Simulation summary

Within DFT-PBEsol, monoclinic Al2GaInBAs5 in Cm is found to have a mean atomic volume of 22 Å³ per atom.
tetragonal Pd6Si in P4/mmm (at 6 GPa) was studied in DFT-PBEsol, where its mean atomic volume equals 14 Å³ per atom.
Within r²SCAN+D3(BJ), orthorhombic sulfur(IV) oxide (SO2) in Aea2 is found to have a mean atomic volume of 17 Å³ per atom. In the lab, it shows a volume of 18.45 Å³/atom (143 K, diffraction).
CuGaSnSe4 in I-4 was studied in DFT-PBEsol, where its mean atomic volume equals 24 Å³ per atom.
Within DFT-HSE06, monoclinic Be2Si2SbAs3 in C2 is found to have a mean atomic volume of 20 Å³ per atom.
Within rMS-RPBEl, tetragonal RhV7 in I4/mmm is found to have a mean atomic volume of 13 Å³ per atom.
tetragonal Ga2NiRu2 in I4mm was studied in DFT-PBEsol, where its mean atomic volume equals 13 Å³ per atom.
monoclinic CaP4 in P21/c was studied in vdW-DF3-opt1, where its mean atomic volume equals 23 Å³ per atom.
tetragonal Sn3Gd in P4/mmm (-0.5% [110] uniaxial strain) was studied in DFT-r2SCAN, where its mean atomic volume equals 26 Å³ per atom. As measured, unstrained Sn3Gd (Pm-3m) has a volume of 25.46 Å³/atom (diffraction).
Within MACE-MPA-0 (machine-learned potential), orthorhombic CuLaBaS3 in Cmcm is found to have a mean atomic volume of 25 Å³ per atom.
NbPtSe3Te in Cm was studied in SCAN+rVV10, where its mean atomic volume equals 24 Å³ per atom.
Within EAM (force field), orthorhombic Au2PdNi3Ta2 in I212121 is found to have a mean atomic volume of 15 Å³ per atom.
monoclinic ScInSe2 in C2/m was studied in PET-MAD-S 1.6 (machine-learned potential), where its mean atomic volume equals 26 Å³ per atom.
Within DFT-PBEsol, cubic SnInW6 in Pm-3 is found to have a mean atomic volume of 16 Å³ per atom.
tetragonal Ga2PdSc2 in P4/mbm was studied in DFT-r2SCAN, where its mean atomic volume equals 18 Å³ per atom.
Within DFT-HSE06, Pd7Cd in Fm-3m is found to have a mean atomic volume of 15 Å³ per atom.
Within r²SCAN+D4, C4H5BrN2O in P-1 (at 1 GPa) is found to have a mean atomic volume of 10 Å³ per atom. Experimentally, C4H5BrN2O (P-1) at ambient pressure has a volume of 11.53 Å³/atom (293 K, diffraction).
Within rev-vdW-DF2, trigonal W3NbS7Se in P3m1 is found to have a mean atomic volume of 19 Å³ per atom.
trigonal In5Au3Ag3Co in P3m1 was studied in DFT-HSE06, where its mean atomic volume equals 22 Å³ per atom.
tetragonal Cu2RhFe5 in I4/mmm was studied in MACE-MPA-0 (machine-learned potential), where its mean atomic volume equals 12 Å³ per atom.
Within rev-vdW-DF2, monoclinic ordered SnS1.5Se0.5 in C2/m is found to have a mean atomic volume of 24 Å³ per atom.
orthorhombic molybdenum diphosphide (MoP2) in Cmc21 was studied in MS1, where its mean atomic volume equals 15 Å³ per atom.
Within DFT-PBEsol, tetragonal Ga5IrU in P4/mmm (+1% [100] uniaxial strain) is found to have a mean atomic volume of 18 Å³ per atom. When unstrained Ga5IrU (P4/mmm) is measured, the volume is 17.96 Å³/atom (diffraction).
Within DFT-PBEsol, orthorhombic FeCr3 in Cmcm (ε_biax = -0.8% in the (001) plane) is found to have a mean atomic volume of 11 Å³ per atom.